Calculated properties

According to r²SCAN, Rb2Br3ClF2 in P4mm has a crystal density of 3.43 g/cm^3, an energy relative to the most stable decomposition products of 11 meV/atom and an E_coh of 2.57 eV per atom.

According to r²SCAN, NbCuBe4 intermetallic in F-43m has a crystal density of 5.13 g/cm^3, an energy relative to the most stable decomposition products of 250 meV/atom, an E_coh of 4.23 eV per atom and a total density of states (TDOS) at E_F of 0.17 per eV per atom.

According to GGA-PBEsol, YCuSi in P-6m2 has a bulk resistivity at room temperature of 30.3 micro-ohm cm.

According to r2SCAN+rVV10, Na3PO2S2 in Fmm2 has a V/N of 17.7 Å3/atom. Experimentally, Na3PO2S2 (Pbca) has a volume of 18.17 Å³/atom (diffraction).

At the r2SCAN+rVV10 level, Mg2SbI in P-3m1 shows an electron effective mass for density of states calculations of 1.19 m0, a smallest principal value of the conduction-band effective mass tensor of 0.44 m0, a heaviest principal electron mass of 0.72 m0, an energy separation to the next conduction band at the CBM of 1.84 eV, a density of states effective mass of holes m_dh of 2.36 m0 and a lowest hole effective mass in any crystal direction of 0.57 m0.

According to r²SCAN, PdBe12 intermetallic in I4/mmm has a net spin moment of 0.00 μB per atom.

At the GGA-PBE level, SrPb2AcO6 (strontium lead actinium oxide) in Imm2 shows a net spin moment of 0.00 μB per atom.

According to HSE06+D3, PdZrCl6 (palladium zirconium chloride) in P-1 has a calculated bandgap of 2.51 eV.

According to DD-r2SCANH with spin-orbit coupling, cubic Na3PSe4 in I-43m has an energy by which the lowest direct gap exceeds the band gap with the DD-r2SCANH functional of 0.00 eV.

According to r²SCAN, NaZnNi2O4 (sodium zinc nickel oxide) in C2/m has a calculated bandgap of 0.27 eV.

At the GGA-PBEsol level, ThAs (thorium arsenide) in Fm-3m shows a logarithmic average phonon frequency ω_log of 12.9 meV and a λ_ep⟨(ħω)²⟩ of 76 meV².

According to G0W0@r2SCAN (without spin-orbit coupling, for such light atoms), KF3 (potassium fluoride) in I4/mcm has a calculated minimum direct band gap (G0W0+SOC) of 6.78 eV and a calculated ΔE_g (direct minus fundamental, SOC-corrected G0W0) of 0.00 eV.

According to r2SCAN+rVV10, CsNbS2 in P63/mmc has a crystal density of 5.41 g/cm^3, an energy relative to the most stable decomposition products of 99 meV/atom and an E_coh of 4.76 eV per atom.

According to HSE, GeO2 in P-31m has a formation energy of -1.57 eV per atom. In experiments on GeO2 (hexagonal, P3121), the formation enthalpy is -552.3 kJ/mol (298 K).

At the r²SCAN level, GeCl2 in P41212 shows a smallest principal value of the conduction-band effective mass tensor of 0.51 m0, a heaviest principal electron mass of 2.02 m0, an electron effective mass for density of states calculations of 1.43 m0, an energy separation to the next conduction band at the CBM of 0.00 eV, a smallest splitting between the lowest and next conduction bands near the conduction band minimum of 0.00 eV and a lowest hole effective mass in any crystal direction of 0.39 m0.

At the HSE level, Cs2CaBr4 in I4/mmm shows a calculated minimum vertical gap between the valence and conduction bands of 5.73 eV.

At the DD-RSH-CAM with spin-orbit coupling level, KBrCl2 in Pa-3 shows a calculated energy by which the lowest direct gap exceeds the band gap with the DD-RSH-CAM functional of 0.04 eV.

At the r2SCAN+rVV10 level, Ag2BaSnTe4 in I-42m shows a net spin moment of 0.00 μB per atom.

At the r2SCAN+rVV10 level, Na5(CN2)2(N3) in P-1 shows a V/N of 14.9 Å3/atom.

According to r2SCAN+rVV10, TeI in C2/m has a calculated Kane energy E_P of the lowest direct interband transition of 0.00 eV.

At the HSE level, Bi2MoO6 (bismuth molybdenum oxide) in Fmm2 shows a V/N of 14.4 Å3/atom. Experimentally, Bi2MoO6 (Pca21) has a volume of 13.64 Å³/atom (diffraction).

At the r²SCAN level, Na2CoH5 (sodium cobalt hydride) in P4/mmm shows a net spin moment of 0.00 μB per atom.

According to HSE, La2Zr2O7 (lanthanum zirconium oxide) in Fd-3m has a calculated minimum vertical gap between the valence and conduction bands of 5.60 eV.

At the r2SCAN+rVV10 level, KMgH3 (potassium magnesium hydride) in Pm-3m shows a crystal density of 1.75 g/cm^3 and an E_coh of 2.33 eV per atom.

At the r²SCAN level, Ta3MoC4 (tantalum molybdenum carbide) in R-3m shows a net spin moment of 0.00 μB per atom.

According to phonons alone in PBEsol, at 300 K, LaRhGa3 in Cmcm has an electronic mean free path ℓ at T = 300 K of 7.7 nm.

At the r²SCAN level, Zn4TeI6 in F-43m shows a formation energy of -0.67 eV per atom.

According to HSE, double perovskite Cs2NaYCl6 has a calculated bandgap of 6.51 eV.

At the r2SCAN+D4 level, GaAlBr2Cl2 in Fmm2 shows a net spin moment of 0.00 μB per atom.

At the GGA-PBEsol level, LiRhIn2 intermetallic in Fm-3m shows an electrical resistivity of a square nanowire 8 nm wide at 300 K of 20.2 micro-ohm cm.

At the r²SCAN level, Na2TiO3 (sodium titanium oxide) in C2/c shows a calculated minimum vertical gap between the valence and conduction bands of 4.25 eV.

According to r2SCAN+rVV10, Na3Cu3P2 in R-3m has a wavenumber of the lowest optical phonon at the Γ point of 100 cm-1 and a highest zone-centre vibrational frequency including the LO shift of 415 cm-1.